Simulation summary

Experimentally, MgB2 (P6/mmm) has a = 3.074, c = 3.534 Å. r²SCAN predicts that hexagonal MgB2 has a lattice constant a of 3.068 Å and a unit-cell parameter c of 3.514 Å. Experimentally, CuSe (P63/mmc) has a = 3.94, c = 17.25 Å (covellite type (B18)). BEEF-vdW predicts that klockmannite CuSe (P63/mmc) has a lattice constant a of 4.075 Å and a unit-cell parameter c of 17.751 Å. As measured, ZnAl2O4 (Fd-3m) has a = 8.08 Å (spinel). BLYP predicts that ZnAl2O4 spinel (Fd-3m) has a lattice constant a of 8.230 Å. Experimentally, Cd4As2Br3 (Pa-3) has a = 12.625 Å (150 K, diffraction). HSEsol gives Cd4As2Br3 (Pa-3) a lattice constant a of 12.618 Å. Experiment gives Bi2MnTe4 (R-3m) a = 4.334, c = 40.91 Å (diffraction). revPBE+D3 predicts that Bi2MnTe4 (R-3m, #166) (remark: D3 may have made this false) has a lattice constant a of 4.247 Å and a unit-cell parameter c of 39.901 Å. In experiments on La (P63/mmc), a = 3.77, c = 12.16 Å (α, hexagonal, 293 K). r²SCAN+D4 gives dhcp La (P6_3/mmc, #194) a lattice constant a of 3.762 Å and a unit-cell parameter c of 11.971 Å. As measured, EuIn2As2 (P63/mmc) has a = 4.207, c = 17.889 Å (single crystal, single-crystal X-ray diffraction). r²SCAN+rVV10 predicts that EuIn2As2 (P6_3/mmc, #194) has a lattice constant a of 4.216 Å and a unit-cell parameter c of 17.769 Å. Measurements on CdCO3 (R-3c) find a = 4.923, c = 16.287 Å (calcite type). revPBE+D3 predicts that otavite (CdCO3) (R-3c) has a lattice constant a of 5.013 Å and a unit-cell parameter c of 16.309 Å. Experiment gives FeNi3 (Pm-3m) a = 3.545 Å (295 K). vdW-DF-cx predicts that awaruite (FeNi3) has a lattice constant a of 3.498 Å. PBE0 gives In4(P2S6)3 (P2_1/c, #14) a lattice constant a of 7.605 Å, a unit-cell edge length b of 10.593 Å, a unit-cell parameter c of 18.379 Å and a lattice angle β of 105.82 °. Measurements on BiOI (P4/nmm) find a = 3.99, c = 9.14 Å (PbFCl type). r²SCAN+D4 gives tetragonal BiOI (P4/nmm) a lattice constant a of 3.994 Å and a unit-cell parameter c of 9.357 Å. BEEF-vdW gives H3PO4 (P2_1/c, #14) a lattice constant a of 5.896 Å, a unit-cell edge length b of 4.967 Å, a unit-cell parameter c of 12.041 Å and a lattice angle β of 95.00 °. Experiment gives Cu (Fm-3m) a = 3.615 Å (ccp). GGA-PBE gives Cu (Fm-3m, #225) a lattice constant a of 3.629 Å. In experiments on CsTmZnTe3 (Cmcm), a = 4.347, b = 16.712, c = 11.516 Å (153 K, diffraction, on the paper's own axes). r²SCANh gives CsTmZnTe3 (Cmcm) a lattice constant a of 4.380 Å, a unit-cell edge length b of 17.090 Å and a unit-cell parameter c of 11.586 Å. GGA-PBEsol gives GaCl3 (C2/m) a lattice constant a of 12.641 Å, a unit-cell edge length b of 6.976 Å, a unit-cell parameter c of 7.276 Å and a lattice angle β of 127.72 °. Measurements on VN (Fm-3m) find a = 4.14 Å (cF8). HSE06+D3 predicts that rock salt VN (Fm-3m, #225) has a lattice constant a of 4.131 Å. When TmFeO3 (Pnma) is measured, a = 5.576, b = 7.584, c = 5.251 Å (diffraction, on the paper's own axes). r²SCAN+rVV10 predicts that TmFeO3 (Pnma, #62) has a lattice constant a of 5.550 Å, a unit-cell edge length b of 7.511 Å and a unit-cell parameter c of 5.172 Å. Experimentally, Cu3NbSe4 (P-43m) has a = 5.655 Å (powder XRD). revPBE+D3 gives sulvanite-type Cu3NbSe4 a lattice constant a of 5.506 Å. LDA gives AlI3 (P2_1/c, #14) a lattice constant a of 9.314 Å, a unit-cell edge length b of 5.840 Å, a unit-cell parameter c of 11.520 Å and a lattice angle β of 107.77 °. As measured, Y2C (R-3m) has a = 3.617, c = 17.96 Å (anti-CdCl2 type). r²SCAN predicts that Y2C electride (R-3m, #166) has a lattice constant a of 3.619 Å and a unit-cell parameter c of 18.397 Å. Experimentally, TmAu3 (Pmmn) has a = 5.068, b = 6.03, c = 4.93 Å (diffraction, on the paper's own axes). rev-vdW-DF2 gives TmAu3 (Pmmn, #59) a lattice constant a of 4.970 Å, a unit-cell edge length b of 6.062 Å and a unit-cell parameter c of 5.090 Å. When LuIr2 (Fd-3m) is measured, a = 7.46 Å (diffraction). HSE06 gives LuIr2 (Fd-3m) a lattice constant a of 7.457 Å. As measured, FeSO4 (Pnma) has a = 8.704, b = 6.801, c = 4.787 Å (293 K, diffraction, on the paper's own axes). r²SCAN+U gives β-FeSO4 a lattice constant a of 8.752 Å, a unit-cell edge length b of 6.800 Å and a unit-cell parameter c of 4.808 Å. Experimentally, LaRh2 (Fd-3m) has a = 7.64 Å (experimental value quoted from earlier work). AM05 gives C15 LaRh2 a lattice constant a of 7.569 Å. Measurements on YNi (Pnma) find a = 7.156, b = 4.124, c = 5.515 Å (diffraction, on the paper's own axes). r²SCAN+D3 gives FeB-type YNi a lattice constant a of 7.122 Å, a unit-cell edge length b of 4.070 Å and a unit-cell parameter c of 5.443 Å. When Na2SiO3 (Cmc21) is measured, a = 10.43, b = 6.02, c = 4.81 Å (diffraction, on the paper's own axes). revTPSS gives Na2SiO3 (Cmc2_1, #36) a lattice constant a of 10.603 Å, a unit-cell edge length b of 6.130 Å and a unit-cell parameter c of 4.838 Å. Measurements on Cr5Si3 (I4/mcm) find a = 9.16, c = 4.64 Å (tetragonal). GGA-PBE predicts that Cr5Si3 (I4/mcm, #140) has a lattice constant a of 9.070 Å and a unit-cell parameter c of 4.580 Å. As measured, Fe4Al13 (C2/m) has a = 15.495, b = 8.084, c = 12.491 Å (monoclinic, powder XRD, on the paper's own axes). r²SCAN gives theta-Fe4Al13 (C2/m) a lattice constant a of 15.308 Å, a unit-cell edge length b of 7.995 Å, a unit-cell parameter c of 12.310 Å and a lattice angle β of 107.77 °. In experiments on Pb4V2O4(Se2O5)(SeO3)4 (Fdd2), a = 12.215, b = 25.029, c = 13.015 Å (296 K, diffraction, on the paper's own axes). r²SCAN+D3 gives Pb4V2O4(Se2O5)(SeO3)4 (Fdd2) a lattice constant a of 12.265 Å, a unit-cell edge length b of 24.684 Å and a unit-cell parameter c of 12.956 Å. Experimentally, S (R-3) has a = 10.818, c = 4.28 Å (rhombohedral S6, hexagonal axes). LAK gives rhombohedral S a lattice constant a of 10.938 Å and a unit-cell parameter c of 4.362 Å. When CrCl2 (Pnnm) is measured, a = 6.621, b = 5.957, c = 3.48 Å (diffraction, on the paper's own axes). PBE+U gives CrCl2 (Pnnm) a lattice constant a of 6.374 Å, a unit-cell edge length b of 7.081 Å and a unit-cell parameter c of 3.501 Å. Experimentally, CeS (Fm-3m) has a = 5.776 Å (B1). GGA-PBEsol predicts that CeS (Fm-3m, #225) has a lattice constant a of 5.601 Å.